Simulation summary

* WC-type molybdenum mononitride, (11-20) surface, d_slab = 7.1 Å: GGA-PBEsol calculated band gap 0.0 eV [measured: bulk MoN (P63mc): band gap 0 eV (a metal, no gap)]
* In5AlN6 (P31m, no. 157), (10-10) surface, d_slab = 15.6 Å: HSE06@PBE calculated band gap 1.4 eV
* rutile HfO2 (P42/mnm): HSE06@PBE calculated band gap 5.7 eV [measured: HfO2 (phase not stated): band gap 6.0 eV (gate oxide)]
* GaAl2 (C2/c), (001) surface, 11.5 Å film: GGA-PBEsol calculated band gap 0.0 eV
* CsGeBr2Cl (Cm, no. 8), (010) surface, d_slab = 8.0 Å: rSCAN calculated band gap 3.4 eV
* zinc-blende cadmium monosulfide (F-43m, no. 216), (110) surface, d_slab = 8.3 Å: PBE0@PBE calculated band gap 3.3 eV [measured: bulk CdS (sphalerite, F-43m): band gap 2.42 eV (298 K)]
* rock-salt lithium bromide (Fm-3m, no. 225), (001) surface, d_slab = 13.8 Å: HSE06@PBE calculated band gap 6.0 eV [measured: bulk LiBr (rock salt, Fm-3m): band gap 7.6 eV (mostly low-temperature values)]
* HfSn2STe3Se2, nanosheet: HSE calculated band gap 0.0 eV
* Ca2Sb (I4/mmm, no. 139), (100) surface, d_slab = 7.1 Å: GGA-PBEsol calculated band gap 0.0 eV
* ordered Al0.75Ga0.25P0.5As0.5 (R3m, no. 160): GGA-PBE calculated band gap 1.4 eV
* LaYC2I2 (Cm), sheet, 1 layer: WC calculated band gap 0.0 eV
* Ga3PAs2 (P63mc): r²SCAN calculated band gap 1.2 eV
* CuPt-type In0.5Ga0.5As, (11-20) surface, d_slab = 6.3 Å: LDA calculated band gap 0.4 eV [measured: In0.5Ga0.5As (alloy, F-43m): band gap 0.72 eV (polycrystal, 300 K, direct, n = 5e16 to 2.5e18 cm-3, photoconductivity)]
* ordered ZnS0.5Te0.5 (R3m, no. 160), (11-20) surface, d_slab = 4.0 Å: GGA-PBEsol calculated band gap 2.6 eV [measured: bulk ZnS0.5Te0.5 (alloy): band gap 2.36 eV]
* rutile germanium(IV) oxide, (001) surface, d_slab = 7.2 Å: GGA-PBEsol calculated band gap 0.5 eV [measured: bulk GeO2 (rutile, P42/mnm): band gap 4.68 eV]
* Rh (Fm-3m), (311) surface, 6.8 Å film: BLYP calculated band gap 0.0 eV [measured: bulk Rh (Fm-3m): band gap 0 eV (a metal, no gap)]
* ordered Zr0.5Ti0.5O2 (Pmn2_1, no. 31), (100) surface, d_slab = 3.9 Å: HSE03 calculated band gap 5.7 eV [measured: bulk Zr0.5Ti0.5O2 (alloy, Pbcn): band gap 3.65 eV (diffuse reflectance at room temperature)]
* ordered Zn0.5Cd0.5Ge0.5Si0.5O3 (R3, no. 146): HSE06@PBE calculated band gap 4.2 eV
* tungsten sulfide selenide (WSeS) (C2/m, no. 12): r2SCAN+D3(BJ)-ATM calculated band gap 1.2 eV [measured: WSeS (P3m1): optical gap 1.89 eV (film, 1 layer, 4 K, reflectance contrast and photoluminescence)]
* Mo2S3Se (C2/m), sheet, 3 layers: r2SCAN+D3(BJ) calculated band gap 1.1 eV [measured: Mo2S3Se (alloy, P63/mmc): optical gap 1.79 eV (1 layer, photoluminescence)]
* ordered W0.75Mo0.25S1.5Se0.5 (Cm, no. 8), nanosheet, 2 layers thick: HSE calculated band gap 1.7 eV
* bcc elemental iron (Im-3m, no. 229), (001) surface, d_slab = 12.5 Å: GGA-PBE calculated band gap 0.0 eV [measured: bulk Fe (Im-3m): band gap 0 eV (a metal, no gap)]
* V5S4 (I4/m, no. 87), (110) surface, d_slab = 18.8 Å: r²SCAN calculated band gap 0.0 eV
* RhSn (P2_13, no. 198): GGA-PBEsol calculated band gap 0.0 eV
* galena (PbS) (Fm-3m): HSE calculated band gap 0.9 eV [measured: band gap 0.39 eV (300 K)]
* indium metal (In), (0001) thin film, ca. 14 Å thick, outermost indium exchanged for copper: GGA-PBEsol calculated band gap 0.0 eV
* B3 zinc monoxide, (110) surface, d_slab = 9.8 Å: HSE06@PBE calculated band gap 2.7 eV [measured: bulk ZnO (zinc blende, F-43m): band gap 3.27 eV]
* ordered In0.75Ga0.25P0.25As0.75 (Pm, no. 6): GGA-PBEsol calculated band gap 0.0 eV
* SrGa2In2 (Imm2, no. 44), (010) surface, d_slab = 7.3 Å: GGA-PBE calculated band gap 0.0 eV
* ordered In0.75Ga0.25Se (Pm, no. 6): HSE06+D3(BJ)-ATM calculated band gap 1.1 eV
* kesterite-type copper zinc tin sulphide: rev-vdW-DF2 calculated band gap 0.0 eV
* VSiC2 (P3m1), (11-20) surface, 6.3 Å film: r²SCAN calculated band gap 0.0 eV